## triclinic Sn₃Ge₃Se₅Te [P1], neutral Te-on-Sn antisite defect (Te_Sn) (next to 5 Se and 1 Te), 36 atoms/cell
MS0 results
calculated electronic gap between occupied and empty levels: 0.000 eV

## monoclinic Mn₄FeNi₅ [P2/m]
MEAM (force field) results
compression modulus: 161 GPa

## 6H-ZnS, substitutional Ge on the S site (Ge_S) (site 1 of 3), sublattice concentration 1/24
PBEsol results
remark: doubtful: the moment doesn't fit the electron count, so bands are partly filled on this k-mesh
calculated largest gap near E_F: 0.623 eV
calculated electronic gap between occupied and empty levels: 0.000 eV
experiment: undoped ZnS (6H, P63mc): band gap = 3.84 eV

## Co4N [Pm-3m]
OFR2 results
density of states N(E) averaged over approximately E_F ± 0.4 eV: 1.062 states/eV per atom
DOS spin polarization near E_F: -73.23 %
highest spin magnetic moment among all atomic sites: 2.004 Bohr magnetons
experiment: Co4N (Pm-3m): ordered moment = 1.48 μB (film, for Co, 300 K, XMCD)

## orthorhombic TiTaNi₂Si₂ [Amm2], neutral Ti vacancy defect (Vac_Ti), 24-atom simulation cell, with respect to the elemental phases
PBEsol results
defect formation enthalpy ΔH_f: 2.93 eV

## cubic HfFe₂Ge [Fm-3m], neutral Hf vacancy defect (Vac_Hf), 32 atoms/cell
PBEsol+SOC results
net spin magnetic moment per cell: 19.95 Bohr magnetons
highest spin magnetic moment among all atomic sites: 2.048 Bohr magnetons
maximum absolute site-resolved orbital moment m_orb: 0.060 Bohr magnetons

## Nb₂Ru, thin film exposing the (001) face, approx. thickness 10 Å, V instead of the outermost Nb
PBEsol results
workfunction: 3.82 eV

## monoclinic SrAu₂Sn₂(010) surface [P2₁/m], 9.2-Å-thick slab
HSE06 results
workfunction: 3.91 eV

## monoclinic Co₅Pt₇ [Cm], substitutional Fe on the Co site (Fe_Co) (site 4 of 5), sublattice concentration 1/15
r2SCAN results
cell parameter a: 11.30 Å
length of lattice vector b: 3.821 Å
unit cell dimension c: 8.538 Å
⟨d_NN⟩ (dopant site, 12-fold coordination): 2.615 Å
ΔV_atom/V_atom: 0.091 %

## rhombohedral Mg₂CoWO₆ [R3]
AM05+U results
highest spin magnetic moment among all atomic sites: 2.709 Bohr magnetons

## monoclinic CaMg₃Mo₄O₁₆ [C2]
MACE-MPA-0 (machine-learned potential) results
frequency of the highest optical mode at Γ in the computed cell: 836.6 cm-1
formation energy referenced to the P2/c phases of MgMoO₄ and CaMoO₄: 16.89 meV per atom

## SrIrNiZn, thin film exposing the (11-20) face, around 8 Å in thickness
PBEsol results
workfunction: 3.95 eV

## tetragonal Ta₂Nb₂Ru [I4/mmm]
PBEsol results
frequency of the lowest Γ-point optical mode (negative values denote imaginary frequencies): 87.68 cm-1

## inverse trirutile WV₂O₆
PBEsol results
density of states N(E) averaged over approximately E_F ± 0.4 eV: 0.565 states/eV per atom
DOS spin polarization near E_F: 45.67 %
highest spin magnetic moment among all atomic sites: 1.280 Bohr magnetons
experiment: ordered moment = 0.9 μB (for V, neutron powder diffraction)

## Mn2Ga2Sn [P-3m1], (10-10) surface, 11.3 Å film
PBEsol results
density of states N(E) averaged over approximately E_F ± 0.2 eV: 0.573 states/eV per atom
DOS spin polarization near E_F: -4.45 %
highest spin magnetic moment among all atomic sites: 3.324 Bohr magnetons

## Sn2HgBi2 [P4/mbm], (100) surface, 12.9 Å film
HISS+SOC results
density of states N(E) averaged over approximately E_F ± 0.2 eV: 0.264 states/eV per atom

## tetragonal ZrRu₂Ge₂ [I4/mmm]
PBEsol+DMFT results
calculated E_gap: 0.00 eV

## trigonal Hf₂Sn₂S₅Se₃ [P3m1], neutral native Hf interstitial (Hfᵢ), 48 atoms/cell
TM results
remark: doubtful
net spin magnetic moment per cell: 0.415 Bohr magnetons
highest spin magnetic moment among all atomic sites: 0.039 Bohr magnetons

## monoclinic SrAg₈Ga₄ [C2/m], neutral Ag vacancy defect (Vac_Ag) (14-fold site), 26 atoms/cell
r2SCAN results
density of states N(E) averaged over approximately E_F ± 0.4 eV: 0.300 states/eV per atom

## β-HgS [F-43m], Zr substituting for Hg, 12.5% Zr
r2SCAN results
cell parameter a: 6.014 Å
⟨d_NN⟩ (dopant site, 4-fold coordination): 2.454 Å
ΔV_atom/V_atom: 3.893 %

## Ca3MgN [Pm-3m], C substituting for N, 1 in 7
HISS results
density of states N(E) averaged over approximately E_F ± 0.4 eV: 0.498 states/eV per atom

## hexagonal Y₃Ni₂CuAl₃(10-10) surface [P-62m], 6.0-Å-thick slab
vdW-DF3-opt2 results
workfunction: 3.18 eV

## spinel CdIn2Se4 [Fd-3m], neutral Cd-on-In antisite, 28-atom cell, from the pure elements
LDA results
remark: doubtful: it includes the strain energy of another functional's geometry
defect formation enthalpy ΔH_f: 1.19 eV

## Pd3In [Pm-3m], Cu substituting for In, 25% Cu
r2SCAN results
cell parameter a: 3.962 Å
⟨d_NN⟩ (dopant site, 12-fold coordination): 2.773 Å
ΔV_atom/V_atom: -2.801 %

## orthorhombic NbMoSn₂S₈ [Pmm2], substitutional Sb on the Sn site (Sb_Sn) (site 2 of 2), sublattice concentration 1/4
r2SCAN+rVV10 results
energy of substitution: 0.39 eV

## orthorhombic V₂TaNbO₈ [Cmm2], neutral vanadium vacancy defect (Va_V) (site 2 of 2), 24-atom simulation cell, with respect to the elemental phases
r2SCAN results
defect formation enthalpy ΔH_f: 5.06 eV

## monoclinic Cd₄HgS₃Te₂(010) surface [Cm], 6.5-Å-thick slab
HSE06 results
calculated lowest direct band-gap energy E_dir: 2.269 eV

## Heusler CeCu₂In, substitutional Ag on the Cu site (Ag_Cu), sublattice concentration 1/16
HSE06 results
remark: doubtful
DOS spin polarization near E_F: -2.97 %
net spin magnetic moment per cell: 8.427 Bohr magnetons
highest spin magnetic moment among all atomic sites: 0.961 Bohr magnetons

## orthorhombic MgCo₂P₂ [Fmmm]
PBEsol results
density of states N(E) averaged over approximately E_F ± 0.4 eV: 0.554 states/eV per atom
arithmetic mean of the Voigt and Reuss shear moduli: 76.09 GPa
E_VRH: 198.1 GPa
ν_H: 0.302
v_L (polycrystal): 7.023 km/s
isotropic aggregate V_S: 3.741 km/s

## monoclinic Na₅Cl₄Br(010) surface [C2/m], 8.0-Å-thick slab
HISS results
calculated lowest direct band-gap energy E_dir: 5.862 eV

## rhombohedral SnGe [R3m], neutral Ge vacancy defect (Vac_Ge) (site 3 of 7), 42 atoms/cell
HISS results
density of states N(E) averaged over approximately E_F ± 0.4 eV: 0.149 states/eV per atom

## gupeiite (Fe₃Si), substitutional Pd on the Fe site (Pd_Fe) (next to 8 Fe), 4.17% Pd-doped
PBEsol results
density of states N(E) averaged over approximately E_F ± 0.4 eV: 0.918 states/eV per atom
DOS spin polarization near E_F: 14.86 %
net spin magnetic moment per cell: 36.52 Bohr magnetons
highest spin magnetic moment among all atomic sites: 2.492 Bohr magnetons